Computed values

At the r2SCAN level, CrFe₂Ir₉ (P4/mmm) shows a magnetic moment of 0.00 μB per atom.

At the r2SCAN level, FeNi₂ (Cmcm) shows a magnetic moment of 1.43 μB per atom. Measurements on FeNi2 (alloy, Fm-3m) find a saturation moment per atom of 1.444 μB (2 K, SQUID).